First-principles data

1. zinc-blende CdS (F-43m): PBEsol shear modulus (VRH average) 17.74 GPa, VRH-averaged elastic modulus E 48.56 GPa, elastic stiffness c11 74.42 GPa, elastic stiffness c12 55.08 GPa, elastic stiffness c44 26.61 GPa [experiment: CdS (P63mc): shear modulus 15 GPa, Young's modulus 41 GPa (polycrystal, 298 K)]
2. Sn<sub>2</sub>GePb<sub>2</sub> (R3m): MACE-MPA-0 (machine-learned potential) shear modulus (VRH average) 8.37 GPa, VRH-averaged elastic modulus E 23.13 GPa, elastic stiffness c11 44.66 GPa, elastic stiffness c12 25.95 GPa, elastic stiffness c13 25.83 GPa, elastic stiffness c33 46.87 GPa
3. AgBiCl<sub>4</sub> (C2/m): PET-MAD-S 1.6+D3(BJ) (machine-learned potential) shear modulus (VRH average) 8.21 GPa, VRH-averaged elastic modulus E 21.37 GPa, Hill-averaged Poisson ratio 0.301
4. wurtzite GaSb (P6<sub>3</sub>mc): LDA shear modulus (VRH average) 32.42 GPa, VRH-averaged elastic modulus E 80.91 GPa, elastic stiffness c11 102.7 GPa, elastic stiffness c12 35.58 GPa, elastic stiffness c13 21.88 GPa, elastic stiffness c33 116.8 GPa [experiment: GaSb (cubic, F-43m): Young's modulus 76 GPa (298 K); GaSb (phase not stated): shear modulus 34.2 GPa (isotropic average)]
5. NaMgVO<sub>4</sub> (Cmcm): PET-OMat-S (machine-learned potential) shear modulus (VRH average) 41.54 GPa, VRH-averaged elastic modulus E 106.7 GPa, Hill-averaged Poisson ratio 0.284, longitudinal wave velocity of the polycrystalline aggregate 6.671 km s⁻¹, polycrystalline transverse sound velocity 3.664 km s⁻¹, Debye temperature from elastic constants 524.8 K
6. orthorhombic CaCl<sub>2</sub> (Pnnm): PBEsol shear modulus (VRH average) 12.41 GPa, VRH-averaged elastic modulus E 31.21 GPa, Hill-averaged Poisson ratio 0.258, longitudinal wave velocity of the polycrystalline aggregate 4.114 km s⁻¹, polycrystalline transverse sound velocity 2.350 km s⁻¹
7. In5P4As (Cm): GFN1-xTB (tight binding) shear modulus (VRH average) 23.04 GPa, VRH-averaged elastic modulus E 61.75 GPa, Hill-averaged Poisson ratio 0.340, Vickers hardness predicted by an empirical model 3.479 GPa, longitudinal wave velocity of the polycrystalline aggregate 4.461 km s⁻¹, polycrystalline transverse sound velocity 2.196 km s⁻¹
8. LaPt<sub>2</sub>GeSi (Pmm2): PET-OMat-S (machine-learned potential) shear modulus (VRH average) 33.69 GPa, VRH-averaged elastic modulus E 92.98 GPa
9. Al<sub>2</sub>TaNbO<sub>8</sub> (P2): MACE-MPA-0 (machine-learned potential) shear modulus (VRH average) 85.86 GPa, VRH-averaged elastic modulus E 224.3 GPa, Hill-averaged Poisson ratio 0.306, longitudinal wave velocity of the polycrystalline aggregate 7.123 km s⁻¹, polycrystalline transverse sound velocity 3.765 km s⁻¹, Debye temperature from elastic constants 573.8 K
10. Y<sub>2</sub>ScAlN<sub>4</sub> (R-3m): LDA shear modulus (VRH average) 122.0 GPa, VRH-averaged elastic modulus E 305.2 GPa, elastic stiffness c11 365.2 GPa, elastic stiffness c12 135.9 GPa, elastic stiffness c13 106.1 GPa, elastic stiffness c33 416.3 GPa
11. Al<sub>2</sub>NP (R3m): r²SCAN shear modulus (VRH average) 66.72 GPa, VRH-averaged elastic modulus E 169.3 GPa, elastic stiffness c11 213.4 GPa, elastic stiffness c12 68.22 GPa, elastic stiffness c13 61.10 GPa, elastic stiffness c33 300.4 GPa
12. rutile MgF2 (P42/mnm): PBEsol shear modulus (VRH average) 50.64 GPa, VRH-averaged elastic modulus E 129.6 GPa, elastic stiffness c11 132.9 GPa, elastic stiffness c12 88.55 GPa, elastic stiffness c13 62.06 GPa [experiment: shear modulus 54.7 GPa (298 K, ultrasonic pulse superposition), Young's modulus 110 GPa, C11 137 GPa (tetragonal, single crystal, 298 K), C12 89.5 GPa (sellaite, single crystal), C13 62 GPa (single crystal)]
13. zinc-blende AlP (F-43m): PET-OMAD-S+D3(BJ) (machine-learned potential) shear modulus (VRH average) 42.66 GPa, VRH-averaged elastic modulus E 110.1 GPa, elastic stiffness c11 125.1 GPa, elastic stiffness c12 68.92 GPa, elastic stiffness c44 56.46 GPa, Hill-averaged Poisson ratio 0.291
14. In<sub>2</sub>AlAs<sub>2</sub>Sb (P3m1): PBEsol shear modulus (VRH average) 25.19 GPa, VRH-averaged elastic modulus E 65.35 GPa, elastic stiffness c11 89.06 GPa, elastic stiffness c12 38.05 GPa, elastic stiffness c13 31.33 GPa, elastic stiffness c33 104.3 GPa
15. KLaTi<sub>2</sub>O<sub>6</sub> (Pmm2): SevenNet-0 (machine-learned potential) shear modulus (VRH average) 68.39 GPa, VRH-averaged elastic modulus E 170.6 GPa, Hill-averaged Poisson ratio 0.247, longitudinal wave velocity of the polycrystalline aggregate 6.402 km s⁻¹, polycrystalline transverse sound velocity 3.712 km s⁻¹, Debye temperature from elastic constants 530.3 K
16. Sr3BPO3 (P63/mmc), on the lattice of Ba3BPO3: SevenNet-0 (machine-learned potential) shear modulus (VRH average) 15.20 GPa, VRH-averaged elastic modulus E 39.03 GPa, elastic stiffness c11 55.14 GPa, elastic stiffness c12 26.80 GPa, elastic stiffness c13 12.78 GPa, elastic stiffness c33 56.86 GPa
17. LiMgP (P4/nmm): PBEsol shear modulus (VRH average) 47.64 GPa, VRH-averaged elastic modulus E 113.1 GPa, elastic stiffness c11 142.8 GPa, elastic stiffness c12 14.69 GPa, elastic stiffness c13 28.29 GPa, elastic stiffness c33 114.8 GPa
18. In<sub>3</sub>P<sub>2</sub>Sb (Imm2), with the lattice vectors of In<sub>3</sub>As<sub>2</sub>Sb: MACE-MPA-0 (machine-learned potential) shear modulus (VRH average) 19.85 GPa, VRH-averaged elastic modulus E 50.40 GPa, Hill-averaged Poisson ratio 0.270, longitudinal wave velocity of the polycrystalline aggregate 3.698 km s⁻¹, polycrystalline transverse sound velocity 2.077 km s⁻¹, Debye temperature from elastic constants 217.3 K
19. GeSi<sub>3</sub> (Cmcm): r²SCAN shear modulus (VRH average) 66.35 GPa, VRH-averaged elastic modulus E 160.1 GPa, Hill-averaged Poisson ratio 0.207, Vickers hardness predicted by an empirical model 10.02 GPa, longitudinal wave velocity of the polycrystalline aggregate 7.550 km s⁻¹
20. SnSiGe2 (P-4m2): PBE shear modulus (VRH average) 37.54 GPa, VRH-averaged elastic modulus E 92.05 GPa, elastic stiffness c11 109.8 GPa, elastic stiffness c12 22.08 GPa, elastic stiffness c13 36.58 GPa, elastic stiffness c33 94.14 GPa
21. BP (P63/mmc): GFN1-xTB (tight binding) shear modulus (VRH average) 39.04 GPa, VRH-averaged elastic modulus E 100.1 GPa, ΔE (vs. P-6m2 phase) -1.51 meV per atom, Hill-averaged Poisson ratio 0.282 [experiment: BP (F-43m): shear modulus 157 GPa (polycrystal, derived from nanoindentation modulus and X-ray bulk modulus), Young's modulus 324 GPa, Poisson's ratio 0.19]
22. Sc<sub>2</sub>ZnO<sub>4</sub> (R3m): rigid-ion Morse (force field) shear modulus (VRH average) 55.19 GPa, VRH-averaged elastic modulus E 149.2 GPa, elastic stiffness c11 276.9 GPa, elastic stiffness c12 205.1 GPa, elastic stiffness c13 91.11 GPa, elastic stiffness c33 226.1 GPa
23. SrTiO<sub>3</sub> (R3m): rigid-ion Morse (force field) (remark: doubtful: the cell is unstable against strain in DFT) shear modulus (VRH average) 96.54 GPa, VRH-averaged elastic modulus E 243.3 GPa, elastic stiffness c11 255.2 GPa, elastic stiffness c12 125.9 GPa, elastic stiffness c44 126.4 GPa, Hill-averaged Poisson ratio 0.260 [experiment: SrTiO3 (Pm-3m): Young's modulus 285 GPa; SrTiO3 (perovskite, Pm-3m): shear modulus 117 GPa (isotropic aggregate); SrTiO3 (perovskite, cubic, Pm-3m): Poisson's ratio 0.226 (298 K, Hill average of single-crystal constants, ultrasonic pulse)]
24. delta-TaN: PET-OMat-S (machine-learned potential) shear modulus (VRH average) 73.58 GPa, VRH-averaged elastic modulus E 203.9 GPa, elastic stiffness c11 599.5 GPa, elastic stiffness c12 145.6 GPa, elastic stiffness c44 26.25 GPa, Hill-averaged Poisson ratio 0.386 [experiment: TaN (hexagonal): Young's modulus 590 GPa]
25. W<sub>6</sub>AlSiC<sub>4</sub> (P-6m2): PET-MAD-S 1.6 (machine-learned potential) shear modulus (VRH average) 114.3 GPa, VRH-averaged elastic modulus E 298.7 GPa, elastic stiffness c11 369.1 GPa, elastic stiffness c12 156.9 GPa, elastic stiffness c13 217.1 GPa, elastic stiffness c33 417.8 GPa
26. Nb<sub>2</sub>Zr<sub>3</sub>N<sub>5</sub> (R-3m): PET-OMAD-S (machine-learned potential) shear modulus (VRH average) 126.8 GPa, VRH-averaged elastic modulus E 327.1 GPa, elastic stiffness c11 408.7 GPa, elastic stiffness c12 143.4 GPa, elastic stiffness c13 214.5 GPa, elastic stiffness c33 367.8 GPa
27. NaCl-type SnAs: PET-MAD-S 1.6 (machine-learned potential) shear modulus (VRH average) 36.10 GPa, VRH-averaged elastic modulus E 92.19 GPa, elastic stiffness c11 138.9 GPa, elastic stiffness c12 33.74 GPa, elastic stiffness c44 27.95 GPa
28. IrPt<sub>3</sub>Si<sub>4</sub> (I4mm): MACE-MPA-0 (machine-learned potential) shear modulus (VRH average) 68.33 GPa, VRH-averaged elastic modulus E 183.6 GPa, elastic stiffness c11 286.5 GPa, elastic stiffness c12 131.1 GPa, elastic stiffness c13 139.7 GPa, elastic stiffness c33 387.7 GPa
29. Sn<sub>2</sub>Si<sub>7</sub>C (P1): SevenNet-l3i5 (machine-learned potential) (remark: doubtful: it relaxed to a cell whose proportions differ from the given one's by over 8%) shear modulus (VRH average) 28.59 GPa, VRH-averaged elastic modulus E 75.72 GPa, Hill-averaged Poisson ratio 0.325, longitudinal wave velocity of the polycrystalline aggregate 5.486 km s⁻¹, polycrystalline transverse sound velocity 2.796 km s⁻¹, Debye temperature from elastic constants 342.2 K
30. HfNbRu2Mo4 (P4/mmm): SevenNet-0 (machine-learned potential) shear modulus (VRH average) 21.58 GPa, VRH-averaged elastic modulus E 62.79 GPa, elastic stiffness c11 278.2 GPa, elastic stiffness c12 188.7 GPa, elastic stiffness c13 224.8 GPa, elastic stiffness c33 244.0 GPa
31. ZrGeO<sub>4</sub> (P2<sub>1</sub>): SevenNet-l3i5 (machine-learned potential) (remark: doubtful) shear modulus (VRH average) 64.58 GPa, VRH-averaged elastic modulus E 173.0 GPa, Hill-averaged Poisson ratio 0.340, longitudinal wave velocity of the polycrystalline aggregate 6.882 km s⁻¹, polycrystalline transverse sound velocity 3.393 km s⁻¹, Debye temperature from elastic constants 506.3 K
32. Mn<sub>2</sub>SeTe (R3m): MACE-MPA-0 (machine-learned potential) (remark: not the ground state) shear modulus (VRH average) 14.08 GPa, VRH-averaged elastic modulus E 37.61 GPa, elastic stiffness c11 60.10 GPa, elastic stiffness c12 27.85 GPa, elastic stiffness c13 25.34 GPa, elastic stiffness c33 65.76 GPa